[r2SCAN+D3(BJ)] As2FeO (space group Pmc21), -1.2% strain applied along the [100] axis: volume = 18.9 Å³ per atom
[r2SCAN-L] tungsten phosphide (WP) (space group P63/mmc), initialized in the wurtzite phase: volume = 17.9 Å³ per atom [experimental value: WP (Pnma): volume = 14.39 Å³/atom (diffraction)]
[DFT (PBEsol)] AgIn2Zn (space group P4mm): volume = 20.2 Å³ per atom
[optB88-vdW+U] CoC2N2S2 (space group C2/m), at 2 GPa: volume = 15.1 Å³ per atom [experimental value: CoC2N2S2 (C2/m) at ambient pressure: volume = 16.55 Å³/atom (2 K, diffraction)]
[OFR2] Ir2MoTi3 (space group Cmmm), (001)-plane biaxial strain: +0.5%: volume = 14.9 Å³ per atom
[DFT (PBEsol)] CaNRhSi (space group P4/nmm): volume = 15.4 Å³ per atom
[DFT (PBEsol)] MgTi2Zr3 (space group P4/mmm): volume = 20.5 Å³ per atom
[DFT (r2SCAN)] half-Heusler NiSbSc: volume = 18.8 Å³ per atom
[DFT (PBEsol)] CCo2FeGa (space group P4/mmm): volume = 10.1 Å³ per atom
[rMS-RPBEl] Co2SiZn (space group Cmmm): volume = 10.9 Å³ per atom
[DFT (r2SCAN)] Ag3La2Pt4Zn (space group C222), (100)-plane biaxial strain: +2%: volume = 20.9 Å³ per atom
[PET-OMAD-S (machine-learned potential)] AuO2Sr (space group C2/m): volume = 15.4 Å³ per atom
[hybrid DFT (HSE06)] ZrGaSi (space group P-6m2): volume = 17.1 Å³ per atom
[GFN1-xTB (tight binding)] Si2Sn (space group I-4m2), (001)-plane biaxial strain: -1%: volume = 24.9 Å³ per atom
[r2SCAN+SOC] Mo3N4Nb (space group I4/mmm): volume = 10.3 Å³ per atom
[hybrid DFT (HSE06)] B2NP (space group P3m1): volume = 8.7 Å³ per atom
[r2SCAN+rVV10] 2H-tungsten disulfide, +0.75% strain applied along the [11-20] axis: volume = 18.1 Å³ per atom [experimental value: unstrained WS2 (P63/mmc): volume = 17.68 Å³/atom (diffraction)]
[vdW-DF3-opt2] ZrNbV4 (space group F-43m): volume = 15.5 Å³ per atom
[DFT (r2SCAN)] AsMgNa (space group F-43m): volume = 22.7 Å³ per atom [experimental value: AsMgNa (P4/nmm): volume = 23.26 Å³/atom (diffraction)]
[DFT (LDA)] Zn3Hg2Te5 (space group R3m): volume = 29.9 Å³ per atom
[DFT (PBEsol)] Cu2Ga3La (space group P6/mmm): volume = 16.9 Å³ per atom
[PET-OMat-S (machine-learned potential)] AsBi2Ga4Sb (space group I-4): volume = 30.0 Å³ per atom
[BLYP] IrNaTe2 (space group R3m): volume = 28.2 Å³ per atom
[hybrid DFT (HSE06)] YTaO4 (space group Cmc21): volume = 13.2 Å³ per atom [experimental value: YTaO4 (P2/c): volume = 12.25 Å³/atom (diffraction)]